Simulation summary

HSE12 gives In substituting for Ti in TiO2-II [Pbcn] (1 in 16) (remark: doubtful) a theoretical widest gap near the Fermi level of 2.506 eV. In experiments on TiO2 (Pbcn), the band gap is 3.18 eV (powder, nanostructure, valence-loss EELS and UV-VIS diffuse reflectance).